Compound; Space group; System; observed; Theory; Remark; Result
C₅H₄N₂Se₂; P2₁/m; -; -; r2SCAN+D3(BJ); -; "lattice constant a 6.808 Å; lattice constant b 5.626 Å; lattice constant c 8.200 Å; density 2.709 g/cm³; mean distance to the nearest neighbour 1.259 Å; β of the conventional cell 102.5 °"
La2AsPO8; I-4; -; -; HSE06; -; "lattice constant a 5.094 Å; lattice constant c 11.86 Å; density 5.522 g/cm³; mean distance to the nearest neighbour 1.763 Å; shortest distance from P to its first shell of neighbours 1.547 Å; longest distance from P to its first shell of neighbours 1.547 Å"
Sr2SnO4; P21/c; +0.8% uniaxial strain along [010]; -; r2SCAN; -; "lattice constant a 6.113 Å; lattice constant b 7.543 Å; lattice constant c 11.10 Å; density 5.122 g/cm³; mean distance to the nearest neighbour 2.110 Å; shortest distance from O to its first shell of neighbours 1.942 Å"
greenockite (cadmium sulfide); -; -; a = 4.16, c = 6.76 Å (wurtzite, 300 K), density 4.82 g/cm³ (300 K); HSE06; -; "lattice constant a 4.173 Å; lattice constant c 6.780 Å; density 4.693 g/cm³; mean distance to the nearest neighbour 2.550 Å; shortest distance from Cd to its first shell of neighbours 2.550 Å; longest distance from Cd to its first shell of neighbours 2.556 Å"
Al₃SbAs₂; P3̄m1; P3̄m1 ordered phase, 33% dissimilar pairs; -; r2SCAN; -; "lattice constant a 3.756 Å; lattice constant c 9.789 Å; density 4.894 g/cm³; mean distance to the nearest neighbour 2.650 Å"
C4H6N4O3Se2; P-1; -; -; r2SCAN+D3(BJ); -; "lattice constant a 5.407 Å; lattice constant b 8.861 Å; lattice constant c 9.448 Å; density 2.492 g/cm³; mean distance to the nearest neighbour 1.259 Å; shortest distance from O to its first shell of neighbours 1.234 Å"
MgMnF₆; R3̄; pressurized to 10 GPa; MgMnF6 (LiSbF6 type, R-3) at ambient pressure: density 3.39 g/cm³ (X-ray density); r2SCAN; -; "lattice constant a 4.578 Å; lattice constant c 13.00 Å; density 4.081 g/cm³; mean distance to the nearest neighbour 1.811 Å; mean distance from the Mn site to its 6 nearest neighbours 1.794 Å"
TiMo₃S₄Se₄; P3m1; -; -; r2SCAN+D3(BJ); -; "lattice constant a 3.272 Å; lattice constant c 25.22 Å; density 5.540 g/cm³; mean distance to the nearest neighbour 2.449 Å"
LiAgAl₂Sn₂Se₈; Imm2; uniaxial strain ∥ [001]: +1%; -; r2SCAN; -; "lattice constant a 7.618 Å; lattice constant b 7.881 Å; lattice constant c 11.05 Å; density 5.194 g/cm³; mean distance to the nearest neighbour 2.583 Å; shortest distance from Ag to its first shell of neighbours 2.554 Å"
Cs2AuBi; Cmcm; +3% biaxial strain in the (001) plane; -; HSE06; -; "lattice constant a 12.30 Å; lattice constant b 8.352 Å; lattice constant c 7.274 Å; density 5.970 g/cm³; mean distance to the nearest neighbour 3.262 Å; shortest distance from Bi to its first shell of neighbours 2.752 Å"
Si₂H₆O₂S; Cmcm; -; -; HSE06+D3; doubtful: two programs disagree under rVV10; lattice constant a 7.663 Å
CoCuInSb; P2/m; uniaxial strain ∥ [010]: +1.6%; -; r2SCAN; -; "lattice constant a 5.016 Å; lattice constant b 4.030 Å; lattice constant c 7.007 Å; density 8.424 g/cm³; mean distance to the nearest neighbour 2.553 Å; shortest distance from Cu to its first shell of neighbours 2.508 Å"
rocksaline MgWN₂; -; -; a = 2.911, c = 10.586 Å (laboratory powder XRD); HSE06; -; "lattice constant a 2.900 Å; lattice constant c 10.54 Å; density 10.22 g/cm³; mean distance to the nearest neighbour 2.122 Å; shortest distance from Mg to its first shell of neighbours 2.148 Å; longest distance from Mg to its first shell of neighbours 2.148 Å"
Hf₃Co₂Ni₂Si₅; Pmm2; pressurized to 8 GPa; -; r2SCAN; -; "lattice constant a 3.903 Å; lattice constant b 7.923 Å; lattice constant c 5.633 Å; density 8.686 g/cm³; mean distance to the nearest neighbour 2.343 Å; shortest distance from Si to its first shell of neighbours 2.263 Å"
Nb4W3Mo2; P-3m1; -; -; r2SCAN; -; "lattice constant a 4.537 Å; lattice constant c 8.413 Å; density 12.35 g/cm³; mean distance to the nearest neighbour 2.743 Å"
Pt₅Ni₄Co; P4/mmm; -; -; PBEsol; -; "lattice constant a 2.673 Å; lattice constant c 17.97 Å; density 16.41 g/cm³; mean distance to the nearest neighbour 2.604 Å; shortest distance from Pt to its first shell of neighbours 2.601 Å; longest distance from Pt to its first shell of neighbours 2.673 Å"
MnGa₂Al₆; P6̄2m; uniaxial strain ∥ [0001]: -2%; -; r2SCAN; -; "lattice constant a 7.142 Å; lattice constant c 3.096 Å; density 4.325 g/cm³; mean distance to the nearest neighbour 2.531 Å; shortest distance from Ga to its first shell of neighbours 2.669 Å; longest distance from Ga to its first shell of neighbours 2.766 Å"
FeCr2S4; Fd-3m; -; a = 9.966 Å (daubreeite, spinel type, 298 K, X-ray diffraction), density 3.81 g/cm³ (daubréelite, measured density, natural mineral); PBEsol; not the ground state; "lattice constant a 9.718 Å; density 4.170 g/cm³; mean distance to the nearest neighbour 2.256 Å"
LaPd; Pnma; -; -; PBEsol; doubtful; lattice constant a 7.356 Å
AgInTe2; I-42d; at 1 GPa; AgInTe2 (chalcopyrite, I-42d) at ambient pressure: a = 6.42, c = 12.59 Å (298 K), density 6.08 g/cm³; HSE06; -; "lattice constant a 6.478 Å; lattice constant c 12.73 Å; density 5.942 g/cm³; mean distance to the nearest neighbour 2.786 Å; shortest distance from Ag to its first shell of neighbours 2.783 Å; longest distance from Ag to its first shell of neighbours 2.783 Å"
CsRbMgCrH₆; P3m1; ↑↓↑↓ spin stacking of (0001) planes; -; r2SCAN; -; "lattice constant a 6.227 Å; lattice constant c 5.017 Å; density 2.964 g/cm³; mean distance to the nearest neighbour 2.059 Å"
Cs4Tl4Te4SeS; P-1; -1.5% biaxial strain in the (001) plane; -; r2SCAN; -; "lattice constant a 8.185 Å; lattice constant b 8.522 Å; lattice constant c 9.939 Å; density 5.484 g/cm³; mean distance to the nearest neighbour 3.035 Å; shortest distance from S to its first shell of neighbours 2.635 Å"
Lu₃CuGeS₇; P6₃; pressurized to 10 GPa; -; HSE06; -; "lattice constant a 9.417 Å; lattice constant c 5.503 Å; density 6.958 g/cm³; mean distance to the nearest neighbour 2.298 Å; shortest distance from S to its first shell of neighbours 2.136 Å; longest distance from S to its first shell of neighbours 2.207 Å"
Ta2V4FeIr; Pm; -; -; r2SCAN; -; "lattice constant a 4.848 Å; lattice constant b 4.806 Å; lattice constant c 4.873 Å; density 11.90 g/cm³; mean distance to the nearest neighbour 2.461 Å; β of the conventional cell 90.12 °"